Er2Zn17 (R-3m): calculated and measured properties

Volume. Calculations give 15.27 Å³/atom with r2SCAN meta-GGA. Experiment gives 15.95 Å³/atom (diffraction).